Calculated properties

Crystal; Symmetry; Case; measured; Method; Result
TiMo3C2N2; P-3m1; (11-20) surface, 7.1 Å film; -; r2SCAN meta-GGA; E_surf 3.1 J/m^2
rutile HfO2; P42/mnm; (001) surface, 4.8 Å film; bulk HfO2 (monoclinic, P21/c): smallest direct gap 5.61 eV (powder, 300 K, diffuse reflectance); HSE06@PBE; calculated smallest direct gap 4.107 eV